According to DFT-PBEsol, the V_{Zn}^{0} defect (next to 4 Pd and 4 Zn) in HfPdZn2 (space group #216) (32 atoms per supercell) has a density of states within about 0.4 eV of the Fermi level of 0.444 states/eV per atom.
According to SG4, Nb3Ta (space group Fmmm) has a density of states within about 0.4 eV of the Fermi level of 1.385 states/eV per atom.
At the optB88-vdW level, Pd6AuAg (space group #123) shows a density of states within about 0.4 eV of the Fermi level of 1.178 states/eV per atom.
At the DFT-r2SCAN level, Co2FeSi (space group Fm-3m) shows a density of states within about 0.4 eV of the Fermi level of 0.210 states/eV per atom, a spin polarisation near the Fermi level of 25.29 % and a largest spin moment on one atom of 3.186 μB. Experimentally, it has an ordered moment of 2.6 μB (L2_1 full Heusler, for Fe, 300 K, XMCD at L2).
According to DFT-HSE06, RuCo2NiPtAl5 (space group #38) has a density of states within about 0.4 eV of the Fermi level of 0.283 states/eV per atom.
According to DFT-r2SCAN, the Li_{Al} defect in nickel aluminate (space group #141) (1 out of 8) has a density of states within about 0.4 eV of the Fermi level of 0.164 states/eV per atom, a spin polarisation near the Fermi level of -99.83 %, a net spin moment of the cell of 10 μB and a largest spin moment on one atom of 1.881 μB.
At the DFT-r2SCAN level, Pt substituting for Pd (9-fold site) in Pd3Pb2Te2 (space group Pmmn) (1 in 12) shows a density of states within about 0.4 eV of the Fermi level of 0.301 states/eV per atom.
According to DFT-PBEsol, the Ir_{Ni} defect in L12 Ni3Sn (Ir doping level: 8.33%) has a density of states within about 0.4 eV of the Fermi level of 0.917 states/eV per atom.
According to DFT-HSE06, the Au_{Pt} defect (4-fold site) in Ca2TaPt3Si4 (space group #21) (1 out of 9) has a density of states within about 0.4 eV of the Fermi level of 0.317 states/eV per atom.
At the r2SCAN+SOC level, a neutral Sc-on-Rh antisite in YScRhNi (space group F-43m) (32-atom cell) shows a density of states within about 0.4 eV of the Fermi level of 0.657 states/eV per atom.
At the DFT (LDA) level, the V_{Y}^{0} defect (site 2 of 2) in CaY2ZrP4 (space group #10) (32 atoms per supercell) shows a density of states within about 0.4 eV of the Fermi level of 0.390 states/eV per atom.
At the vdW-DF level, TiPtSe3Te (space group #156) shows a density of states within about 0.4 eV of the Fermi level of 0.455 states/eV per atom.
According to DFT-r2SCAN, La3Pt4Ge4 (space group #71) has a density of states within about 0.4 eV of the Fermi level of 0.605 states/eV per atom.
According to r2SCAN+SOC, a neutral He interstitial in TaBi6O12 (space group R-3) (38-atom cell) (remark: doubtful: the cells may differ in a second way, such as a distortion that only some of them made, so their differences needn't come from the stated change) has a density of states within about 0.4 eV of the Fermi level of 0.025 states/eV per atom.
According to DFT-PBEsol, the V_{Pd}^{0} defect (next to 4 Pd and 8 Pt) in Pt2Pd3 (space group #139) (25 atoms per supercell) has a density of states within about 0.4 eV of the Fermi level of 1.540 states/eV per atom.
At the TM level, Hf2Nb2WC5 (space group #160) shows a density of states within about 0.4 eV of the Fermi level of 0.287 states/eV per atom.
According to r2SCAN+D3(BJ)-ATM, Mg5Pt20Zn14Sn (space group #87) (remark: doubtful) has a density of states within about 0.4 eV of the Fermi level of 0.224 states/eV per atom.
At the rVV10 level, a neutral Sn vacancy (site 2 of 2) in TiSn2PtSe8 (space group P1) (24-atom cell) shows a density of states within about 0.4 eV of the Fermi level of 0.292 states/eV per atom.
According to DFT-r2SCAN, Fe substituting for Ni in B20 NiSi (space group P213) (1 in 16) (remark: doubtful: the average over energy may be far from the value at the Fermi level itself, and can even change the other way) has a density of states within about 0.4 eV of the Fermi level of 0.308 states/eV per atom.
At the DFT-r2SCAN level, In4Al2P3Sb3 (space group #146) shows a density of states within about 0.4 eV of the Fermi level of 0.066 states/eV per atom.
At the HISS level, the Fe_{Pt} defect in Cu3Au-type PtCu3 (Fe doping level: 11.1%) (remark: doubtful: the cells may be in different spin or electronic states, so their differences needn't come from the stated change) shows a density of states within about 0.4 eV of the Fermi level of 0.199 states/eV per atom, a spin polarisation near the Fermi level of -4.94 %, a net spin moment of the cell of 4.013 μB and a largest spin moment on one atom of 3.632 μB.
According to DFT-r2SCAN, the Ru_{Ir}^{0} defect (14-fold site) in RuIr2NiAl4 (space group #99) (32 atoms per supercell) has a density of states within about 0.4 eV of the Fermi level of 0.243 states/eV per atom.
At the r2SCAN+rVV10 level, MoWSi6C8 (space group #38) (remark: doubtful: the cells may be in different spin or electronic states, so their differences needn't come from the stated change) shows a density of states within about 0.4 eV of the Fermi level of 0.501 states/eV per atom.
According to HISS, the V_{Sc}^{0} defect in MgSc2RuC (space group #123) (30 atoms per supercell) has a density of states within about 0.4 eV of the Fermi level of 0.294 states/eV per atom.
According to TM, the V_{Nb}^{0} defect (site 1 of 2) in a sheet of SnTiNb2S8 (36 atoms per supercell) has a density of states within about 0.4 eV of the Fermi level of 0.234 states/eV per atom.
At the vdW-DF-cx level, Pt substituting for Au (14-fold site) in CaAu6Si2 (space group P4/mmm) (1 in 24) shows a density of states within about 0.4 eV of the Fermi level of 0.276 states/eV per atom.
According to DFT-HSE06, the V_{Si}^{0} defect (site 3 of 5) in SnSi5C2Ge4 (space group #1) (24 atoms per supercell) has a density of states within about 0.4 eV of the Fermi level of 0.118 states/eV per atom.
According to SCAN+rVV10, Pt substituting for Pd (site 1 of 3) in Pd3Ni5Ge4 (space group Pm) (1 in 6) has a density of states within about 0.4 eV of the Fermi level of 0.482 states/eV per atom.
At the DFT-PBEsol level, Mn substituting for Cu (site 1 of 3) in Co3AgCu3 (space group P63mc) (16.7% Mn) shows a density of states within about 0.4 eV of the Fermi level of 0.807 states/eV per atom, a spin polarisation near the Fermi level of -30.84 %, a net spin moment of the cell of 9.185 μB and a largest spin moment on one atom of 1.638 μB.
According to HSE12s, the V_{Ge}^{0} defect in ordered Sn0.5Ge0.25Si0.25 (space group #164) (32 atoms per supercell) has a density of states within about 0.4 eV of the Fermi level of 0.240 states/eV per atom.
At the DFT-HSE06 level, B2 PdCu shows a density of states within about 0.4 eV of the Fermi level of 0.381 states/eV per atom.
According to DFT-PBEsol, V9Se8 (space group #1) has a density of states within about 0.4 eV of the Fermi level of 0.643 states/eV per atom.